{"formula": "magnesium cadmium zinc sulfide (Mg₂CdZnS₄)", "sg": "P4̄m2", "xc": "r²SCAN", "remark": "without LO-TO splitting", "top optical phonon [cm-1]": 408}
{"formula": "A15 Nb₃Au", "measured": "volume = 17.73 Å³/atom (diffraction)", "xc": "LDA", "volume [Å³/atom]": 17}
{"formula": "Ba₂CuAu intermetallic", "sg": "P6₃/mmc", "case": "-1.5% [11̄00] uniaxial strain", "xc": "CHGNet 0.3.0 (machine-learned potential)", "energy relative to the unstrained cell [meV/atom]": 0.536, "uniaxial stress, positive in tension [GPa]": -0.301}
{"formula": "zirconium tungsten molybdenum nitride (Zr₂WMo₃N₆)", "sg": "P312", "xc": "optB86b-vdW", "energy of formation [eV/atom]": -0.9}
{"formula": "scandium zinc bismuth oxide (ScZn₂BiO₆)", "sg": "R3", "xc": "SevenNet-0 (machine-learned potential)", "bulk modulus [GPa]": 147}
{"formula": "WRuNi₂ intermetallic", "sg": "I4/mmm", "xc": "GGA-PBEsol", "resistivity times mean free path, ρλ (mean over directions) [10⁻¹⁶ Ω m²]": 9.216, "resistivity times mean free path, ρλ (in the basal plane) [10⁻¹⁶ Ω m²]": 9.385, "resistivity times mean free path, ρλ (along c) [10⁻¹⁶ Ω m²]": 8.896, "Poisson's ratio (Hill average)": 0.313, "longitudinal speed of sound in a polycrystal [km/s]": 5.822, "transverse speed of sound in a polycrystal [km/s]": 3.036}
{"formula": "H4GeNCl3", "sg": "R3", "case": "at 0.5 GPa", "xc": "PBEsol+D3(BJ)", "lowest optical phonon at the zone centre (negative if imaginary) [cm⁻¹]": 58.53}
{"formula": "In₄N₃P", "sg": "P3m1", "xc": "HSE06", "volume [Å³/atom]": 18}
{"formula": "Al₂Si₂O₇", "sg": "C2/m", "xc": "GGA-PBEsol", "hole mass (harmonic mean over directions) [m_e]": 1.970, "shear modulus (Hill average) [GPa]": 79.70, "Young's modulus (Hill average) [GPa]": 211.0, "highest zone-centre vibration of the computed cell [cm⁻¹]": 1216, "Poisson's ratio (Hill average)": 0.324, "longitudinal speed of sound in a polycrystal [km/s]": 9.450}
{"formula": "InGa₃P₃Sb", "sg": "P3m1", "xc": "MS1", "volume [Å³/atom]": 24}
{"formula": "Sr₂Mn₃As₂O₂", "sg": "I4̄m2", "xc": "vdW-DF", "net moment [μB/atom]": 0.5}
{"formula": "La2Y2O4TeSe", "sg": "Amm2", "xc": "TM", "hole mass (harmonic mean over directions) [m_e]": 0.568, "energy of mixing from LaYO2Te and LaYO2Se in the I4mm structure [meV/atom]": 6.982}
{"formula": "Be₂Hg₄TeSe₅", "sg": "Cm", "case": "(001)-plane biaxial strain: -4.5%", "xc": "GGA-PBEsol", "remark": "doubtful: the gap is so narrow that the bands may be crossed or inverted", "computed smallest direct gap [eV]": 0.134}
{"formula": "WTiZrSnS8", "sg": "P-1", "xc": "SG4", "volume [Å³/atom]": 21}
{"formula": "strontium lead oxide (Sr₃PbO₄)", "sg": "Amm2", "xc": "r2SCAN+rVV10", "volume [Å³/atom]": 17}
{"formula": "Ti₄TaRh₃ intermetallic", "sg": "P4/mmm", "case": "at the lattice parameters of Ti₄TaCu₃", "xc": "BLYP", "computed band gap [eV]": 0.0}